Calculated properties

Q: What does DFT-PBE give for MoSiAs [P4/nmm]?
A: The mean atomic volume is 16 A^3/atom.

Task: estimate the PET-OMAD-S (machine-learned potential) result for rock-salt AgBr (4 GPa).
Answer: mean atomic volume 21 A^3/atom
In the lab, AgBr (Fm-3m) at ambient pressure shows a volume of 24.07 Å³/atom (diffraction).

Task: estimate the PBE+D4 result for cubic BAs.
Answer: mean atomic volume 14 A^3/atom
As measured, it has a volume of 13.63 Å³/atom (diffraction).

Q: What does DFT-PBEsol give for ZrRuN [P4/nmm]?
A: The mean atomic volume is 14 A^3/atom.

Task: estimate the PET-OMat-S (machine-learned potential) result for CaF2 [Fm-3m].
Answer: mean atomic volume 14 A^3/atom
Experiment gives it a volume of 13.59 Å³/atom (diffraction).

Task: estimate the PET-MAD-S 1.6 (machine-learned potential) result for O3-NaRhO2 [R-3m] (+3% biaxial strain in the (0001) plane).
Answer: mean atomic volume 11 A^3/atom
Experiment gives unstrained NaRhO2 (R-3m) a volume of 10.75 Å³/atom (diffraction).

Q: What does PET-MAD-S 1.6 (machine-learned potential) give for RuIrPtCu [P3m1]?
A: The mean atomic volume is 14 A^3/atom.

Task: estimate the PET-OMAD-S (machine-learned potential) result for NaCl-type BaS (+2% isotropic strain within the (001) plane).
Answer: mean atomic volume 33 A^3/atom
When unstrained BaS (Fm-3m) is measured, the volume is 32.58 Å³/atom (diffraction).